SnSi3Ge4 (P-4m2), -0.8% uniaxial strain along [001] | PET-MAD-S 1.6 (machine-learned potential) (remark: without LO-TO splitting) | highest-frequency Γ mode without LO–TO splitting: 397 cm⁻¹
Ta3GeO8 (I-42m, no. 121) | MACE-MPA-0 (machine-learned potential) (remark: without LO-TO splitting) | highest-frequency Γ mode without LO–TO splitting: 729 cm⁻¹
Sn2GeSiO8 (Cmmm), -2.4% uniaxial strain along [001] | PBEsol (remark: without LO-TO splitting) | highest-frequency Γ mode without LO–TO splitting: 806 cm⁻¹
Cd2ZnSeTe2 (Imm2) | Stillinger-Weber (force field) (remark: without LO-TO splitting) | highest-frequency Γ mode without LO–TO splitting: 290 cm⁻¹
CdI2, 2D sheet, biaxial strain ε_∥ = +3% | PBEsol (remark: without LO-TO splitting) | highest-frequency Γ mode without LO–TO splitting: 136 cm⁻¹
1T-SnSSe | PBE+D3(BJ) (remark: without LO-TO splitting) | highest-frequency Γ mode without LO–TO splitting: 306 cm⁻¹
1T-PtSe2 (P-3m1, no. 164) | LDA (remark: without LO-TO splitting) | highest-frequency Γ mode without LO–TO splitting: 221 cm⁻¹
HfW3Si4 (Pmm2, no. 25) | PET-OMAD-S (machine-learned potential) (remark: without LO-TO splitting) | highest-frequency Γ mode without LO–TO splitting: 443 cm⁻¹
Ca2CdGeO5 (Pmm2, no. 25) | MACE-MPA-0 (machine-learned potential) (remark: without LO-TO splitting) | highest-frequency Γ mode without LO–TO splitting: 740 cm⁻¹
WSnS4 (P-6m2, no. 187) | rVV10 (remark: without LO-TO splitting) | highest-frequency Γ mode without LO–TO splitting: 387 cm⁻¹
InGaTe2 (P-6m2, no. 187) | PBE+D3(BJ) (remark: without LO-TO splitting) | highest-frequency Γ mode without LO–TO splitting: 273 cm⁻¹
beta-Sn3N4 (P63/m) | r²SCAN (remark: without LO-TO splitting) | highest-frequency Γ mode without LO–TO splitting: 777 cm⁻¹
InSe, 2D sheet | r²SCAN (remark: without LO-TO splitting) | highest-frequency Γ mode without LO–TO splitting: 230 cm⁻¹
Ce2SnSiO8 (I-4m2, no. 119), biaxially strained by +1% in the (110) plane | SevenNet-0 (machine-learned potential) (remark: without LO-TO splitting) | highest-frequency Γ mode without LO–TO splitting: 812 cm⁻¹
ZnO (P42/mnm, no. 136) | PBEsol (remark: without LO-TO splitting) | highest-frequency Γ mode without LO–TO splitting: 572 cm⁻¹ [expt.: ZnO (P63mc): highest zone-centre phonon 552 cm⁻¹ (the silent B1 mode, at 10 K, by inelastic neutron scattering, on a single crystal)]
CuAu-ordered Ga2PAs, under biaxial strain of +1% in the (001) plane, other dimensions fixed | PBE (remark: without LO-TO splitting) | highest-frequency Γ mode without LO–TO splitting: 323 cm⁻¹
CdHgS2 (P3m1), -3.6% biaxial strain in the (10-10) plane, other dimensions held | PET-OMAD-S (machine-learned potential) (remark: without LO-TO splitting) | highest-frequency Γ mode without LO–TO splitting: 324 cm⁻¹
Te-I, biaxially strained by +1.5% in the (0001) plane | SevenNet-l3i5+D3(BJ) (machine-learned potential) (remark: without LO-TO splitting) | highest-frequency Γ mode without LO–TO splitting: 101 cm⁻¹ [expt.: unstrained Te (P3221): highest zone-centre phonon 142 cm⁻¹ (Raman)]
cubic TiH2, biaxially strained by -0.75% in the (110) plane | PET-OMat-S (machine-learned potential) (remark: without LO-TO splitting) | highest-frequency Γ mode without LO–TO splitting: 1289 cm⁻¹
MgZn3O4 (Amm2, no. 38), under uniaxial strain of -3% in the [010] direction | PBE (remark: without LO-TO splitting) | highest-frequency Γ mode without LO–TO splitting: 561 cm⁻¹
GeSi3 (R3m), +3% biaxial strain in the (0001) plane | PET-MAD-S 1.6 (machine-learned potential) (remark: without LO-TO splitting) | highest-frequency Γ mode without LO–TO splitting: 478 cm⁻¹ [expt.: Si0.75Ge0.25 (diamond-type random alloy, Fd-3m): highest zone-centre phonon 502 cm⁻¹ (film, 300 K, Raman scattering)]
InGaN2 (P3m1, no. 156) | PBEsol (remark: without LO-TO splitting) | highest-frequency Γ mode without LO–TO splitting: 646 cm⁻¹
CoFe (P-6m2) | MEAM (force field) (remark: without LO-TO splitting) | highest-frequency Γ mode without LO–TO splitting: 310 cm⁻¹
rhombohedral WS2, ε = +1.6% along [11-20], all other strain components zero | PBE+D3(BJ) (remark: without LO-TO splitting) | highest-frequency Γ mode without LO–TO splitting: 427 cm⁻¹ [expt.: WS2 (P63/mmc): highest zone-centre phonon 438 cm⁻¹ (at 300 K, by infrared reflectance, on a pressed pellet)]